Simulation summary

We ran GGA-PBE on WSiGe (010) (space group Pmmn, No. 59) (slab thickness = 16.0 Å) and found that its work function is 4.5 eV.

When CuPt-type PtAg (101̄0) (slab thickness = 4.9 Å) is calculated with GGA-PBEsol, the work function is 5.3 eV.

We ran GGA-PBEsol on Zr₂IrAuSn₂ (112̄0) (space group R3m, No. 160) (slab thickness = 6.8 Å) and found that its work function is 4.3 eV.

We ran r²SCAN+D4 on LuBa₂Cu₃O₆ (101) (space group P4/mmm, No. 123) (slab thickness = 7.2 Å) and found that its work function is 3.3 eV.

We ran DFT-LDA on a nanosheet of 2H-tantalum disulphide (space group P6₃/mmc, No. 194) (3 monolayers) and found that its work function is 6.2 eV. Experiment gives TaS2 (P63/mmc) a work function of 5.6 eV.

We ran DFT-LDA on the (11-20) surface of NbWCN (space group P3m1) (4.4 Å film) and found that its work function is 4.0 eV.

We ran PW91 on the (10-10) surface of RbC8 (space group P6/mmm) (4.3 Å film) and found that its work function is 4.2 eV.

When fct iron platinum (110) (slab thickness = 7.6 Å) is calculated with GGA-PBEsol, the work function is 5.1 eV.

We ran DFT-LDA on AuCuAl₂ (100) (space group P2₁/m, No. 11) (slab thickness = 6.2 Å) and found that its work function is 4.6 eV.

When ordered CrP₀.₅As₀.₅ (100) (space group Pmn2₁, No. 31) (slab thickness = 4.7 Å) is calculated with GGA-PBEsol (remark: doubtful), the work function is 4.8 eV.

When Hf₄CN (010) (space group Cmmm, No. 65) (slab thickness = 15.2 Å) is calculated with DFT-LDA, the work function is 3.0 eV.

When a Sn-for-In substitution (Sn_In) (site 3 of 3) in a sheet of ordered In₀.₇₅Ga₀.₂₅Se (x_Sn = 8.33%) is calculated with PBEsol+D3, the work function is 4.1 eV.

When the (100) surface of NbWSi4 (space group C2/m) (8.0 Å film) is calculated with GGA-PBEsol, the work function is 4.3 eV.

We ran GGA-PBE on a thin film exposing the (010) face of PdAuSn₈ (thickness ≈ 12 Å, indices referred to the ordered cell) and found that its work function is 4.0 eV.

When a (110) film of RuTi (about 9 Å thick, with Ir for the outermost Ru) is calculated with GGA-PBEsol, the work function is 4.6 eV.

We ran GGA-PBE on TiTa₂Nb₂N₅ (100) (space group C2/m, No. 12) (slab thickness = 10.4 Å) and found that its work function is 3.4 eV.

We ran RPBE on ZrTiCS (112̄0) (space group R3m, No. 160) (slab thickness = 5.0 Å) and found that its work function is 3.4 eV.

We ran r²SCAN on V₂CAs (112̄0) (space group P6₃/mmc, No. 194) (slab thickness = 4.6 Å) and found that its work function is 4.4 eV.

We ran GGA-PBE on TiNbMo₂ (010) (space group Imm2, No. 44) (slab thickness = 8.8 Å) and found that its work function is 4.4 eV.

When TaMo (100) (space group Cmmm, No. 65) (slab thickness = 11.2 Å) is calculated with GGA-PBEsol, the work function is 4.0 eV.

When a neutral Sn vacancy in a sheet of SnO (36-atom cell) is calculated with PW91 (remark: doubtful), the work function is 4.9 eV.

When TiAl₄ (112̄0) (space group R3̄m, No. 166) (slab thickness = 8.8 Å) is calculated with GGA-PBEsol, the work function is 3.7 eV.

We ran DFT-LDA on orthorhombic Ag₃Sn (100) (slab thickness = 7.2 Å) and found that its work function is 4.6 eV.

We ran GGA-PBEsol on a thin film exposing the (0001) face of metallic silver (Ag) (approximately 10 Å thick, with Al on the outermost Ag sites) and found that its work function is 4.2 eV.

We ran GGA-PBE on MnNiP (010) (space group Pnma, No. 62) (slab thickness = 6.9 Å) and found that its work function is 4.6 eV.

We ran GGA-PBE on L21 CrRu₂Si (110) (slab thickness = 8.3 Å) (remark: not the ground state) and found that its work function is 4.7 eV.

We ran GGA-PBE on TaAsP (100) (space group C2/m, No. 12) (slab thickness = 4.0 Å) and found that its work function is 5.1 eV.

When RuCo₃Ni₂ (112̄0) (space group P3m1, No. 156) (slab thickness = 3.8 Å) is calculated with GGA-PBEsol, the work function is 4.5 eV.

We ran GGA-PBE on the (11-20) surface of Nb2CO (space group P-6m2) (7.5 Å film) and found that its work function is 4.0 eV.

We ran DFT-LDA on the (001) surface of MnP-type ZrTe (space group Pnma) (10.5 Å film) and found that its work function is 3.9 eV.

We ran GGA-PBEsol on the (111) face of molybdenum (Mo) (slab thickness = 6.3 Å) and found that its work function is 4.0 eV. As measured, the (111) surface of Mo (Im-3m) has a work function of 4.55 eV (bcc, single crystal, (111) face).

We ran revPBE+D3 on a nanosheet of InSbSeTe₂ (space group R3m, No. 160) (3 monolayers) (remark: doubtful: the k-mesh, or the interpolation on it, may be too coarse) and found that its work function is 5.3 eV.